When a two-dimensional (2D) nanosheet of HfSSe (uniaxial Δa/a_0 = +0.8%, with a the shortest lattice vector) is calculated with HSE06, the calculated min. direct gap is 1.549 eV.

We ran HSE06 on ordered CdSe0.5Te0.5 [P3m1, no. 156] (+1.6% biaxial strain parallel to (0001)) and found that its calculated min. direct gap is 1.171 eV.

We ran r2SCAN on In7AlN8 [Pm] (-1% biaxial strain in the (001) plane) and found that its calculated min. direct gap is 0.346 eV.

When InGa2P3 [I-4m2, no. 119] is calculated with GW (G₀W₀@PBE), the calculated min. direct gap is 1.910 eV.

Experiment gives SiC (3C, F-43m) a smallest direct gap of 6.0 eV (298 K). When SiC [P3m1, no. 156] is calculated with HSE06@PBE, the calculated min. direct gap is 3.920 eV.

We ran HSE06 on ordered BaZr0.5Ti0.5O3 [P4/mmm, no. 123] (+1.6% strain along the [001] axis, no transverse cell relaxation) and found that its calculated min. direct gap is 3.671 eV.

Experimentally, ZnO (F-43m) has a band gap of 3.27 eV (zinc blende). When ZnO [F-43m] is calculated with PBEsol+D3, the calculated min. direct gap is 0.840 eV.

We ran GW (G₀W₀@PBE) on Al2B2N3P [Pmm2, no. 25] (at a pressure of 2 GPa) and found that its calculated min. direct gap is 2.889 eV.

We ran HSE06@PBE on SnHfN2 [Ima2] and found that its calculated min. direct gap is 2.285 eV.

We ran rSCAN on BaAlSiH [P3m1, no. 156] (-0.5% biaxial strain parallel to (0001)) and found that its calculated min. direct gap is 1.385 eV.

Experimentally, GaTe0.5Se0.5 (alloy, monoclinic, C2/m) has a band gap of 1.8 eV (nanostructure, photoluminescence). When Ga2TeSe [R3m] (-1.2% biaxial strain in the (0001) plane) is calculated with HSE06@PBE, the calculated min. direct gap is 1.295 eV.

We ran HSE06 on YBiAl2O6 [R32, no. 155] (in the LaBiAl2O6 lattice) and found that its calculated min. direct gap is 3.649 eV.

We ran PBE+D3(BJ) on ordered W0.75Mo0.25S0.5Se1.5 [P3m1, no. 156] (+2.4% strain applied along the [11-20] axis) and found that its calculated min. direct gap is 1.077 eV.

In experiments on unstrained ZrO2 (monoclinic, P21/c), the smallest direct gap is 5.3 eV (electron energy loss spectroscopy). When ferroelectric orthorhombic ZrO2 (+2.25% strain applied along the [001] axis) is calculated with PBE0@PBE, the calculated min. direct gap is 6.640 eV.

We ran HSE06@PBE on KGaSe2 [I-42d, no. 122] (+1.6% biaxial strain parallel to (001)) and found that its calculated min. direct gap is 2.462 eV.

When SiO2 (P42/mnm) is measured, the optical gap is 8.75 eV (single crystal, 290 K, optical absorption threshold). When SiO2 [P213, no. 198] is calculated with PBE0@PBE, the calculated min. direct gap is 8.174 eV.

Measurements on Mg0.25Zn0.75O (alloy, P63mc) find a band gap of 3.83 eV (film, optical absorption). When ordered Mg0.25Zn0.75O [Pm, no. 6] is calculated with r2SCAN, the calculated min. direct gap is 1.710 eV.

When TiSe2O6 [P21/c] (+3% biaxial strain in the (100) plane) is calculated with PBE, the calculated min. direct gap is 2.604 eV.

When CdZn5S3Se3 [Cm, no. 8] ((100) in-plane biaxial strain of +3%, no out-of-plane cell relaxation) is calculated with PW91, the calculated min. direct gap is 1.343 eV.

When PbLaScO4 [I4mm, no. 107] is calculated with GW (G₀W₀@PBE), the calculated min. direct gap is 3.003 eV.

We ran mBJ on ordered YSc0.5In0.5N2 [I4/mmm, no. 139] (-1% biaxial strain parallel to (110)) and found that its calculated min. direct gap is 1.482 eV.

We ran HSE06@PBE on HfCl4 [P2/c] (+2% uniaxial strain along [100], other dimensions held) and found that its calculated min. direct gap is 5.518 eV.

When a two-dimensional (2D) nanosheet of Sn3PbS2Se2 (in-plane ε_xx = ε_yy = -0.75%) is calculated with PBEsol, the calculated min. direct gap is 1.074 eV.

When ordered ZnTe0.75S0.25 [P-43m, no. 215] is calculated with HSE06@PBE, the calculated min. direct gap is 1.955 eV.

We ran PBEsol on ordered Hg0.25Zn0.75S [P3m1, no. 156] and found that its calculated min. direct gap is 0.739 eV.

In experiments on BN (hexagonal (layered), P63/mmc), the smallest direct gap is 6.42 eV (film, 300 K, photocurrent excitation spectroscopy). We ran AM05 on zinc-blende BN and found that its calculated min. direct gap is 8.810 eV.

When ordered Ba0.5Sr0.5ZrO3 [Fm-3m, no. 225] is calculated with r2SCAN, the calculated min. direct gap is 3.819 eV.

We ran PBEsol on CaHfS3 [P3m1, no. 156] and found that its calculated min. direct gap is 1.436 eV.

When GeSi2C3 [P3m1, no. 156] is calculated with HSE06@PBE, the calculated min. direct gap is 4.123 eV.

We ran r2SCAN on CO2 [P6222, no. 180] and found that its calculated min. direct gap is 7.199 eV.

When GeCS4 [I-4] is calculated with PBE0@PBE, the calculated min. direct gap is 4.004 eV.

We ran PBE0@PBE on Re3S4Cl [P-1, no. 2] (+3% biaxial strain parallel to (001)) and found that its calculated min. direct gap is 2.738 eV.